Calculated properties

Task: estimate the DD-r2SCANH result for CdGa4P4Se [R3m] (+1% uniaxial strain along [0001], other dimensions held).
Answer: calculated band gap Eg 2.2 eV

In the lab, Mn2CoAl (F-43m) shows a saturation moment per atom of 0.4825 μB (polycrystal, spontaneous magnetisation from isotherms at 2 K up to 10 T).
Q: What does rev-vdW-DF2 give for Mn2CoAl [F-43m]?
A: The magnetization M is 1.6 Bohr magnetons per atom.